According to DD-r²SCANH with spin-orbit coupling, Cd3(TeO3)2Cl2 (space group C2/m) has a computed band gap Eg of 5.15 eV.
At the HSE06 hybrid DFT level, GeSi3O8 (space group Immm) shows a computed band gap Eg of 6.05 eV.
According to HSE06 hybrid DFT, Gd₂Ni₂O₅ (space group No. 123) has a computed band gap Eg of 1.74 eV.
When CdGa2Se4 (I-4) is measured, the band gap is 2.43 eV. At the HSE06 hybrid DFT level, defect chalcopyrite CdGa₂Se₄ shows a computed band gap Eg of 2.40 eV.
According to HSE06 hybrid DFT, V2Se3 (space group C2/m) has a computed band gap Eg of 0.31 eV.
Experimentally, LiInTe2 (I-42d) has a band gap of 1.5 eV (tetragonal, direct). According to r²SCAN+rVV10, chalcopyrite LiInTe₂ has a computed band gap Eg of 1.90 eV.
At the G0W0 with spin-orbit coupling level, langasite-type Ca₃Ga₃TaSi₂O₁₄ shows a computed band gap Eg of 6.81 eV.
At the HSE06 hybrid DFT level, Ag₂HgSnTeSe₃ (space group No. 8) shows a computed band gap Eg of 0.31 eV.
In the lab, Cu2ZnGeSe2S2 (alloy, I-4) shows a band gap of 1.69 eV (film, external quantum efficiency edge). According to HSE06+D3, Cu₂ZnGeSe₂S₂ (space group No. 5) has a computed band gap Eg of 1.73 eV.
At the HSE06 hybrid DFT level, Ba3BiN (space group P63/mmc) shows a computed band gap Eg of 1.40 eV.
According to HSE06 hybrid DFT, PbFCl-type NdSeF (remark: 4f levels left out) has a computed band gap Eg of 1.72 eV.
At the r2SCAN meta-GGA level, NdBi₂O₄Cl (space group No. 123) (remark: 4f levels left out) shows a computed band gap Eg of 1.72 eV.
At the HSE06 hybrid DFT level, La₂O₂(O₂) (space group No. 12) shows a computed band gap Eg of 5.28 eV.
At the HSE06 hybrid DFT level, Mn₂CrO₆ (space group No. 162) shows a computed band gap Eg of 1.12 eV.
Experiment gives RuSbTe (P21/c) a band gap of 0.5 eV. According to HSE06 hybrid DFT, arsenopyrite-type RuSbTe has a computed band gap Eg of 1.50 eV.
At the DD-r²SCANH level, CaV2O6 (space group C2/m) shows a computed band gap Eg of 5.70 eV.